Calculated properties

r²SCAN predicts that MoO₃ (Cc) has a volume per atom of 14 Å3/atom. In experiments on MoO3 (Pnma), the volume is 12.69 Å³/atom (diffraction).

r²SCAN gives Zr₃Co (Cmcm) an enthalpy of formation of -0.1 eV/atom.

r2SCAN+rVV10 predicts that K₃SbSe₃S (Cmc2₁) has an enthalpy of formation of -1.0 eV/atom.

GGA-PBEsol predicts that RbKCu4Si2 (P-6m2) has an intrinsic resistivity at 300 K of 19 μΩ·cm.

HSE06 predicts that KLaPdO₃ (C2/m) has a calculated direct gap E_g^dir of 2.58 eV.

r2SCAN+rVV10 predicts that CdIr₂Te₄ (Fd3̄m) has a calculated E_g of 0.7 eV.

HSE06 predicts that Na₄P₂Se₆ (Cmce) has a calculated E_g of 2.9 eV.

r²SCAN gives RbSrBiO₃ (P3̄) a volume per atom of 21 Å3/atom.

r2SCAN+rVV10 predicts that KNaBi₂ (P2₁/c) has a net spin moment of 0.0 μB/atom.

r²SCAN predicts that Cs3PO4 (Pnma) has a volume per atom of 22 Å3/atom.

r²SCAN gives Pd₂ZrGa (Fm3̄m) a net spin moment of 0.0 μB/atom.

r2SCAN+rVV10, from the optical spectrum predicts that NaAcSb₂Te (P4/nmm) has a free-carrier plasma frequency ω_p of 5.15 eV.